Calculated properties

Task: estimate the PET-OMat-S (machine-learned potential) result for hexagonal ordered CoNiSi0.5Ge0.5 (P-6m2, hexagonal) (remark: without LO-TO splitting).
Answer: ω_max(Γ) 359 cm⁻¹

Q: What does DFT (PBE) give for orthorhombic CuCoPtNi (Pmmm, orthorhombic) ((100)-plane biaxial strain: +0.75%) (remark: doubtful: it includes the strain energy of another functional's geometry)?
A: The total energy per atom referenced to zero strain is -7.121 meV per atom.

Task: estimate the MACE-MPA-0 (machine-learned potential) result for trigonal TaW2Mo3C6 (P3m1, trigonal).
Answer: lowest ω_opt(Γ) (< 0 if imaginary) 54.59 cm⁻¹

Q: What does PET-OMat-S (machine-learned potential) give for trigonal BaCd2P2 (P-3m1, trigonal) (ε_biax = +1.6% in the (0001) plane, all other strains zero)?
A: The total energy per atom referenced to zero strain is 4.823 meV per atom and the average of the two in-plane principal stresses (tension taken as positive) is 1.751 GPa.

Task: estimate the DFT (PBEsol) result for trigonal SnSi5C6 (P3m1, trigonal) (pressurized to 10 GPa).
Answer: ΔV/V0 -4.439 %

Q: What does DFT (PBEsol) give for Co7Ru (Im-3m)?
A: The heat of formation is 0.20 eV per atom.

Q: What does GFN1-xTB (tight binding) give for rhombohedral C (carbon) (R-3m, rhombohedral) ((0001)-plane biaxial strain: +2.4%)?
A: The cell volume per atom is 9.1 Å³/atom.
Experimentally, unstrained C (Fd-3m) has a volume of 5.67 Å³/atom (diffraction).

Q: What does SevenNet-0 (machine-learned potential) give for cubic Mg2PtGa (F-43m, cubic)?
A: The elastic tensor component C11 is 82.04 GPa, the elastic tensor component C12 is 94.90 GPa and the elastic tensor component C44 is 29.63 GPa.

Q: What does CHGNet 0.3.0+D3(BJ) (machine-learned potential) give for 2H epsilon-gallium selenide (remark: without LO-TO splitting)?
A: The ω_max(Γ) is 202 cm⁻¹.
Measurements on it find a highest zone-centre phonon of 307.8 cm⁻¹ (ε, 298 K, A1' mode, Raman).

Q: What does DFT (LDA) give for rhombohedral TaHfCN (R3m, rhombohedral)?
A: The heat of formation is -1.37 eV per atom.

Task: estimate the hybrid DFT (HSE06) result for CdMn2Te3 (P3m1).
Answer: highest spin magnetic moment among all atomic sites 4.429 μB

Q: What does DFT (PBEsol) give for NiSn (Pm-3m)?
A: The cell volume per atom is 15.7 Å³/atom.
Experimentally, NiSn (P63/mmc) has a volume of 18.18 Å³/atom (diffraction).

Q: What does SevenNet-l3i5 (machine-learned potential) give for trigonal Na2LiGa3S3Se3 (P31m, trigonal) (ordered P31m structure with 67% unlike-atom pairs)?
A: The cell volume per atom is 20.2 Å³/atom.

Task: estimate the PET-MAD-S 1.6 (machine-learned potential) result for RbCu4Te3 (P4/mmm).
Answer: cell volume per atom 23.9 Å³/atom

Q: What does DFT (PBEsol) give for tetragonal NbSiAs (P4/nmm, tetragonal)?
A: The cell volume per atom is 15.8 Å³/atom.
When it is measured, the volume is 16.04 Å³/atom (diffraction).

Q: What does DFT (r2SCAN) give for Na2H3 (R-3c)?
A: The DOS near EF (about ±0.2 eV) is 0.437 states/eV per atom.